Compound, Symmetry, Case, Theory, Remark, Result, measured
wurtzite AlSb, -, "(101̄0) facet, 3.8 Å film", PBE0@PBE, -, calculated direct band gap 3.470 eV, bulk AlSb (F-43m): smallest direct gap = 2.2 eV (Gamma-point gap)
GeSiO₄, "Cmmm, orthorhombic", -, rev-vdW-DF2, doubtful: it includes the strain energy of another functional's geometry, formation energy per atom -2.31 eV per atom, -
In2Ga2As3Sb, Cm, "(010) surface, 8.5 Å film", PET-OMAD-S (machine-learned potential), -, surface energy σ 0.48 J/m^2, -
wurtzite HgS, -, -, PET-MAD-S 1.6 (machine-learned potential), -, mean atomic volume 26.2 Å³ per atom, HgS (F-43m): volume = 25.05 Å³/atom (diffraction)
CoNiSi4, P4/nmm, "Ge substituting for Si (next to 2 Co, 2 Ni and 6 Si), 1 in 32", DFT (PBEsol), -, D(E) averaged from about 0.4 eV below to about 0.4 eV above EF 0.198 states/eV per atom, -
β-MoB₂, -, "(112̄0) facet, 7.5 Å film", DFT (PBE), -, WF 4.79 eV, -
NbVN₂, "P6̄, hexagonal", "v_V⁰ center (site 3 of 3), 36-atom cell, from the pure elements", DFT (PBEsol), -, formation enthalpy 4.82 eV, -
YCo2Ge2, I4/mmm, "neutral Y vacancy, 25-atom cell", DFT-LDA, "doubtful: the average over energy may be far from the value at the Fermi level itself, and can even change the other way", D(E) averaged from about 0.4 eV below to about 0.4 eV above EF 0.664 states/eV per atom, -
HfCoNiSi₂, "I4̄m2, tetragonal", "Ni_Si⁰ center, 25-atom cell, from the pure elements", PET-OMat-S (machine-learned potential), -, formation enthalpy 1.30 eV, -
AlB2-type VB₂, -, "C_B center, 1 in 16", DFT (r2SCAN), -, D(E) averaged from about 0.4 eV below to about 0.4 eV above EF 0.409 states/eV per atom, -
AuCuSn₂, -, "(101̄0) surface slab, about 8 Å thick", PW91, -, D(E) averaged from about 0.2 eV below to about 0.2 eV above EF 0.602 states/eV per atom, -
In3GaTe4, P3m1, "Cd substituting for In (site 2 of 3), 8.33% Cd", r2SCAN+D3(BJ), "doubtful: the moment doesn't fit the electron count, so bands are partly filled on this k-mesh", total spin moment per cell 0.557 μ_B; largest local magnetic moment (spin contribution) 0.022 μ_B, -
TaSiC₂, "R3m, rhombohedral", -, MACE-MPA-0 (machine-learned potential), without LO-TO splitting, top zone-centre optical mode 645 cm-1, -
PaC₂, -, "(001) surface slab, about 9 Å thick, with Si for the outermost C", DFT-LDA, -, WF 5.18 eV, -
SrCa6Pb, P4/mmm, "neutral Pb vacancy, 32-atom cell, from the pure elements", DFT (PBEsol), -, formation enthalpy 2.60 eV, -
LuOBiS₂, "P4/nmm, tetragonal", "freestanding sheet, 2 layers", HSE06@PBE, -, calculated direct band gap 0.918 eV, -